Task: estimate the PBEsol result for LiFePO$_4$ in Pnma, #62 ((001) biaxial strain, ε = -0.5%).
Answer: total magnetic moment per atom 0.6 Bohr magnetons per atom
Measurements on unstrained LiFePO4 (orthorhombic olivine, Pnma) find a saturation moment per atom of 0.6286 μB (single crystal, in a saturating field, 5 K, pulsed-field magnetization).

Q: What does r2SCAN give for NiCu$_2$Al$_3$ in P4/mmm, #123?
A: The computed bandgap is 0.0 eV.

Task: estimate the PBEsol result for MnNi$_3$O$_4$ in P2/m, #10 ((001) biaxial strain, ε = +2%).
Answer: average volume per atom 9 Å3/atom

Q: What does GFN1-xTB (tight binding) give for ordered WS$_{0.25}$Se$_{1.75}$ in Pm, #6 ((001) biaxial strain, ε = +0.5%)?
A: The hole conductivity effective mass (directional harmonic mean) is 0.755 m0, the E(ε) − E(0) is 0.593 meV/atom and the half-trace of the in-plane stress tensor (compression negative) is 1.022 GPa.

Q: What does optB88-vdW give for Pb3SnS4 in P4/mmm (+2.4% biaxial strain in the (110) plane, other dimensions held)?
A: The E(ε) − E(0) is 12.60 meV/atom and the half-trace of the in-plane stress tensor (compression negative) is 3.100 GPa.

Q: What does PBEsol give for Cs2Cu2TiSe4 in P42/mcm (-1% biaxial strain in the (001) plane)?
A: The average volume per atom is 26 Å3/atom.
In experiments on unstrained Cs2Cu2TiSe4 (P42/mcm), the volume is 27.08 Å³/atom (153 K, diffraction).

Task: estimate the LDA result for YScIn$_2$N$_4$ in P$\bar{1}$, #2.
Answer: average volume per atom 12 Å3/atom

Q: What does PBE give for cubic RbPbI$_3$ in Pm$\bar{3}$m, #221?
A: The electron effective mass m* is 0.15 m0.

Q: What does PET-OMAD-S (machine-learned potential) give for MoSi$_2$ in Fm$\bar{3}$m, #225?
A: The formation energy is 0.2 eV per atom.
Measurements on MoSi2 (I4/mmm) find a formation enthalpy of -132 kJ/mol, or -0.455 eV/atom (298 K, Knudsen effusion).

Task: estimate the PBEsol result for Fe$_3$CoNi$_8$ in Pmmm, #47.
Answer: theoretical density 9.097 g cm⁻³, mean nearest-neighbour (NN) spacing 2.451 Å, a-axis lattice constant 3.474 Å, unit-cell parameter b 3.513 Å, lattice constant c 10.41 Å and mean bond length between the Co site and its 12 nearest neighbours 2.459 Å

Q: What does PBEsol give for WTiV$_2$O$_8$ in P2/m, #10 (under an applied pressure of 8 GPa)?
A: The N(E) within ~0.4 eV of E$_F$ is 0.446 states/eV per atom, the spin polarization P close to the Fermi level is 74.95 % and the maximum local spin moment is 1.506 Bohr magnetons.

Task: estimate the LDA result for Ga$_4$Br$_7$ in R$\bar{3}$m, #166 (remark: doubtful: it includes the strain energy of another functional's geometry).
Answer: formation energy -0.9 eV per atom

Task: estimate the PBE result for Lu4Co7Sn6 in Im-3m.
Answer: a-axis lattice constant 8.452 Å

Q: What does optB88-vdW give for ordered Hf$_{0.75}$Zr$_{0.25}$O$_2$ in P1, #1 (+0.75% shear deformation between [010] and [001])?
A: The computed bandgap is 3.8 eV.

Task: estimate the PBE result for VPtSSe$_3$ in P3m1, #156.
Answer: total magnetic moment per atom 0.2 Bohr magnetons per atom

Task: estimate the CHGNet 0.3.0 (machine-learned potential) result for WO$_3$ in R$\bar{3}$c, #167 (remark: doubtful).
Answer: average volume per atom 14 Å3/atom
Measurements on WO3 (P21/c) find a volume of 13.24 Å³/atom (diffraction).

Q: What does PBE give for GeBiSbTe4 in C2/m (biaxial ε_∥ = +2%, (001) plane)?
A: The distance from bismuth to the furthest atom in its first coordination sphere is 3.430 Å and the perpendicular strain ε$_⊥$ along the (001) normal is -1.549 %.

Task: estimate the rVV10 result for Mo2SSeTe2 in Cm (+6.75% shear deformation between [100] and [010]).
Answer: mean nearest-neighbour (NN) spacing 2.565 Å, minimum first-shell distance around Te 2.730 Å and distance from tellurium to the furthest atom in its first coordination sphere 2.772 Å

Q: What does PBEsol give for PbCdTe$_2$ in P4/mmm, #123 (under an applied pressure of 1.5 GPa)?
A: The N(E) within ~0.2 eV of E$_F$ is 0.223 states/eV per atom and the average electron speed at the Fermi level is 6.126 10⁵ m/s.

Task: estimate the PET-OMAD-S (machine-learned potential) result for ordered InP$_{0.875}$As$_{0.125}$ in Fmm2, #42.
Answer: average volume per atom 26 Å3/atom

Q: What does PBE+D3(BJ) give for Re4S5Se3 in P3m1, #156?
A: The formation energy is -0.3 eV per atom.

Q: What does PET-OMat-S (machine-learned potential) give for MnZnTe2 in P-3m1 (remark: not the ground state)?
A: The formation energy is -0.1 eV per atom.

Q: What does PBE give for BaSrTi$_2$O$_6$ in P4/mmm, #123 ((001) biaxial strain, ε = +3%)?
A: The average volume per atom is 13 Å3/atom.

Q: What does PBEsol give for NbN in Fm$\bar{3}$m, #225 (under an applied pressure of 1.5 GPa)?
A: The N(E) within ~0.2 eV of E$_F$ is 0.476 states/eV per atom and the average electron speed at the Fermi level is 8.484 10⁵ m/s.